Simulation summary

Formula	Symmetry	Case	expt.	Functional	Result
Sc5TiZn6	Immm	-	-	MACE-MPA-0 (machine-learned potential)	B_0 64 GPa
Ti2SiCrC4	P3m1	-	-	r²SCAN+SOC	N(E) within ~0.2 eV of E_F 0.100 states/eV per atom; largest atomic spin magnetic moment 2.101 Bohr magnetons; largest single-atom μ_orb (magnitude) 0.014 Bohr magnetons
BaSrPdAg3Ga4	I212121	+3% uniaxial strain along [001]	-	HSE	calculated energy band gap 0.00 eV
Co8NiIr	P3m1	-	-	r²SCAN	N(E) within ~0.2 eV of E_F 0.725 states/eV per atom; spin polarization around the Fermi energy -51.18 %; largest atomic spin magnetic moment 1.894 Bohr magnetons
monoclinic Au2 Hf1 Se3	C2/m	-	-	HSE	average of the 7 shortest interatomic distances from the Au site 2.879 Å
rhombohedral Mn6 Pb1 Te7	R3m	-	-	PET-OMat-S (machine-learned potential)	formation energy from the elements -0.09 eV atom⁻¹
CuAl2-type iron digermanide	-	shear strain of +4.5% between the [110] and [001] directions	-	BEEF-vdW	net magnetization 0.38 μ_B/atom
Ag2CuAl6	Immm	-	-	MS0	N(E) within ~0.2 eV of E_F 0.286 states/eV per atom
monoclinic Al2 As4 Ga1 Sc1	C2/m	-	-	revTPSS	N(E) within ~0.2 eV of E_F 0.312 states/eV per atom
tetragonal Mn2 Ni5 Sb1	I4/mmm	-	-	r²SCAN	density 8.919 g cm⁻³; avg. NN distance r_NN 2.544 Å; cell length a 3.685 Å; c-axis lattice parameter 14.39 Å; average of the 12 shortest interatomic distances from the Ni site 2.590 Å
BaNi3	R-3m	-	-	r²SCAN	cell length a 4.086 Å; c-axis lattice parameter 15.93 Å; density 6.781 g cm⁻³; avg. NN distance r_NN 2.495 Å; distance from nickel to the closest atom in its first coordination shell 2.369 Å; maximum distance from Ni to its first-shell neighbors 2.400 Å
monoclinic ordered GeSb2Se0.5Te3.5	Pm	shear strain of +2.25% between the [010] and [001] directions	-	r²SCAN+rVV10	avg. NN distance r_NN 2.943 Å; distance from germanium to the closest atom in its first coordination shell 2.811 Å; maximum distance from Ge to its first-shell neighbors 2.816 Å
Tl2WBr6	Fm-3m	-	-	DFT-LDA	volume 27.1 A^3/atom
cubic Rh7 Si1	Fm-3m	-	-	N12	ν (Hill average) 0.283; longitudinal wave velocity of the polycrystalline aggregate 6.240 km/s; aggregate shear-wave velocity V_S 3.431 km/s; Debye temperature derived from elastic moduli 478.5 K
orthorhombic ordered Zr0.5Ti1.5Ge	Fmm2	uniaxially strained by +1.6% along [100]	-	SevenNet-0 (machine-learned potential)	energy difference ΔE with respect to the unstrained lattice 1.432 meV atom⁻¹; σ (uniaxial, tension positive) 1.583 GPa
Ca2WInO6	Fm-3m	at 6 GPa	-	TM	volume 12.8 A^3/atom
monoclinic Ni1 Sn1	C2/m	-	Ni1 Sn1 (P63/mmc): volume = 18.18 Å³/atom (diffraction)	SG4	volume 16.1 A^3/atom
hexagonal Fe2 Mn7	P-62m	-	-	PET-OMat-S (machine-learned potential)	Hill shear modulus 99.04 GPa; Hill-averaged Young's modulus 247.8 GPa; elastic constant C11 304.1 GPa; elastic constant C12 104.6 GPa; elastic constant C13 84.84 GPa; elastic constant C33 335.3 GPa
InGeP	P3m1	+1.5% biaxial strain in the (0001) plane	-	PBEsol+D3(BJ)	volume 24.4 A^3/atom
rhombohedral Bi2 Ge3 Te6	R3m	external pressure of 2 GPa	Bi2 Ge3 Te6 (R3m) at ambient pressure: density = 7.15 g/cm³ (directly measured density); Bi2 Ge3 Te6 (R3m) at ambient pressure: a = 4.273 Å (powder X-ray diffraction)	r²SCAN+rVV10	cell length a 4.189 Å; c-axis lattice parameter 62.85 Å; density 7.310 g cm⁻³; avg. NN distance r_NN 2.915 Å; distance from germanium to the closest atom in its first coordination shell 2.786 Å; maximum distance from Ge to its first-shell neighbors 2.799 Å
BaCaSeTe	R3m	-	-	HSE	calculated energy band gap 2.35 eV
hexagonal VTe2 (vanadium ditelluride)	P63mc	+2.25% biaxial strain in (0001), no Poisson relaxation	-	PBEsol+DMFT	largest screened d-shell local moment in the paramagnetic phase 1.028 Bohr magnetons; largest instantaneous d-shell magnetic moment 2.139 Bohr magnetons; mass enhancement m*/m 1.981
ZrTi4Se10	P-3m1	at 1 GPa	-	r²SCAN+D3(BJ)	volume 21.9 A^3/atom
trigonal Pd1 Ru6 Sn4	P3m1	external pressure of 9 GPa	-	AM05+SOC	N(E) within ~0.4 eV of E_F 0.947 states/eV per atom; largest atomic spin magnetic moment 0.009 Bohr magnetons